Calculations on Ge₄TeS₃ (space group R3, no. 146) with r2SCAN yield a formation enthalpy of -0.15 eV/atom. With r2SCAN, we obtain for Rb₂HgO₂ (space group I4/mmm, no. 139) a volume per atom of 24.4 Å3/atom. Experiment gives it a volume of 24.39 Å³/atom (diffraction). With PBE, we obtain for rock-salt ScP (space group Fm-3m) a ρ of 3.36 g/cc, an energy relative to the most stable decomposition products of -407 meV/atom, an E_coh of 5.32 eV/atom and a DOS(EF) of 0.13 per eV per atom. In experiments on it, the density is 3.28 g/cm³ (X-ray) and the cohesive energy is 1062 kJ/mol (heats of formation). With r2SCAN, we obtain for Ca2SnSe4 (space group Fd-3m) a magnetic moment per atom of 0.00 μB per atom. Calculations on zinc-doped GaSb with a dopant concentration of 10^19.7 cm⁻³, annealed at 375 °C after growth at 700 °C, an anion share of 0.5 and a hydrogen partial pressure of 10^−2.5 bar with r²SCAN yield a log10 of the hole concentration in cm⁻³ of 19.71, a log10 of the compensating charge density in cm⁻³ of 13.06, a log10 of the solubility limit in cm⁻³ of 20.72 and a chemical potential excess over saturation of -0.633 eV. With r2SCAN, we obtain for the (01-11) Hg₃Te₂ surface (space group P-3m1, no. 164) (remark: perhaps lowered by a distortion) a surface energy γ of 0.07 J/m². With DD-r²SCANH, we obtain for Ca₂Al₆O₁₁ (space group P4₂/mnm, no. 136) a DD-r²SCANH Eg(min. direct) − Eg(fundamental) of 0.00 eV. Calculations on the (110) surface of LaAu (space group Pm-3m) with PBE yield a WF of 2.82 eV. With a learned potential, which relaxed it where DFT didn't, we obtain for AlSnTaO₆ (space group P312, no. 149) a volume from machine-learning force field relaxation without DFT refinement of 10.43 Å3/atom, a formation energy ΔEf predicted by a machine-learned interatomic potential (MLIP) for its own relaxed structure of -2.766 eV/atom and a ML-potential energy above competing phases at the potential's own optimised structure of 85 meV/atom. With HSE06, we obtain for RbMgScF₆ (space group F-43m, no. 216) a computed E_gap of 9.23 eV. With HSE06, with the vacuum from r²SCAN+rVV10, we obtain for the (0001) surface of α-MgCl2 (space group R-3m) an E_vac − E_VBM (HSE06) of 8.90 eV and a depth of the HSE06 conduction band minimum below the vacuum level of 1.93 eV. Calculations on LuFeCoGe₂ (space group I-4m2, no. 119) with r2SCAN yield a magnetic moment per atom of 0.86 μB per atom. Calculations on Tl displaced from its lattice site in InAs at −2% strain with PBEsol yield an Ω_rel (pair) of -19.1 Å3. With r²SCAN hyperfine tensor with core polarisation, we obtain for a complex of NV⁻ and a side-position Si impurity in diamond at an applied strain of (+1, +1, +0.5)% an isotropic ¹³C hyperfine coupling constant A_iso at C1 of 138 MHz. With r2SCAN, we obtain for RaAl₂Ge₂ (space group P-3m1, no. 164) a magnetic moment per atom of 0.00 μB per atom. Calculations on NdMg₃ (space group Fm-3m, no. 225) with r2SCAN yield a formation enthalpy of -0.15 eV/atom. Calculations on ZnAl₈As₉ (space group Imm2, no. 44) with r2SCAN yield a ρ of 3.86 g/cc, an energy relative to the most stable decomposition products of 33 meV/atom, an E_coh of 3.66 eV/atom and a DOS(EF) of 0.18 per eV per atom. Calculations on LuMg₂ Laves phase with r2SCAN yield a formation enthalpy of -0.06 eV/atom. With r²SCAN+rVV10, we obtain for VCl₃ (vanadium(III) chloride) (space group R-3, no. 148) a ρ of 2.84 g/cc, an energy relative to the most stable decomposition products of -56 meV/atom and an E_coh of 3.91 eV/atom. As measured, it has a density of 2.82 g/cm³ (293 K, pyknometry) and a cohesive energy of 3.76 eV per atom (heats of formation). Calculations on Na₂MgF₄ (space group I4/mmm, no. 139) with r2SCAN yield a formation enthalpy of -3.29 eV/atom. With r2SCAN, we obtain for SrYScO₄ (space group P4₁22, no. 91) a computed E_gap of 4.33 eV. Calculations on CeNiGe (space group Pnma, no. 62) with r2SCAN yield a magnetic moment per atom of 0.00 μB per atom. With r2SCAN, we obtain for Ce(TeO3)2 (space group P21/c) a magnetic moment per atom of 0.00 μB per atom. Calculations on Si: silicon with 1 C, 1 O and 1 H added, in charge state −1, structure 9a03c3 with PBEsol yield an energy change from the start of -2.34 eV.